DFT results

| compound | space group | case | theory | remark | result | lab value |
|---|---|---|---|---|---|---|
| hexagonal Ge1 Ni2 | P63/mmc, #194 | - | DFT (r2SCAN) | - | density 9.14 g/cm³; energy above competing phases 33 meV/atom; cohesive energy 4.62 eV/atom; states at Fermi level 0.60 per eV per atom | - |
| monoclinic Ba2 Si1 Te4 | P21/m, #11 | - | DFT (r2SCAN) | - | net magnetic moment 0.00 μB per atom | - |
| (023)-oriented orthorhombic Co1 Hf5 surface | Cmcm, #63 | ISPIN = 1 | DFT (r2SCAN) | - | surface energy 1.96 J/m² | - |
| In1 P1 | - | - | the RPA on formation and cohesion (on r2SCAN's orbitals) | - | cohesive energy by the RPA 3.22 eV per atom | cohesive energy 157.4 kcal/mol (sphalerite, heat of atomization from formation and evaporation heats) |
| (211)-oriented cubic Ca1 Cu3 O12 Pt4 surface | Im-3, #204 | - | DFT (r2SCAN) | perhaps lowered by a distortion | surface energy 1.55 J/m² | - |
| triclinic B1 F3 Na2 O4 S1 | P-1, #2 | - | hybrid DFT (HSE06) | - | calculated band gap 8.03 eV | - |
| (001)-oriented orthorhombic Ge5 Ti6 surface | Ibam, #72 | - | DFT (r2SCAN) | - | work function 3.55 eV | - |
| Y4Zr3O12 | P-1 | - | DFT (r2SCAN) | - | density 5.41 g/cm³; energy above competing phases -13 meV/atom; cohesive energy 7.40 eV/atom | - |
| ferberite (FeWO4) | P2/c, #13 | - | r2SCAN+U | - | volume 11.3 Å³ per atom | volume 11.31 Å³/atom (diffraction) |
| tetragonal Al5 Fe1 Mn4 | P4/mmm, #123 | - | DFT (r2SCAN) | - | density 4.99 g/cm³; energy above competing phases 12 meV/atom; cohesive energy 3.85 eV/atom; states at Fermi level 0.46 per eV per atom | - |
| quaternary Heusler VFeCoSi | - | - | DFT (r2SCAN) | - | largest atomic moment 1.26 μB; magnetisation 0.52 T; size of the spin polarisation at Fermi level 89 %; lead of parallel spins over the best other order 64 meV per magnetic atom | VFeCoSi (alloy, Fm-3m): saturation moment per atom 0.525 μB (film, 10 K, saturation magnetisation) |
| orthorhombic CaHfO3 | Pnma | (101) surface | DFT (r2SCAN) | - | surface energy 1.42 J/m² | - |
| TiFe6Ge6 | P6/mmm | - | DFT (r2SCAN) | - | formation energy -0.15 eV per atom | - |
| tetragonal As1 Te1 Th1 | P4/nmm, #129 | - | r2SCAN+rVV10 | - | formation energy -1.37 eV per atom | - |
| Bi2O2(SO3) | P1 | (10-1) surface | DFT (r2SCAN) | - | surface energy 0.36 J/m² | - |
| BaZrN2 | P4/nmm | - | DFT (r2SCAN) | - | net magnetic moment 0.00 μB per atom | - |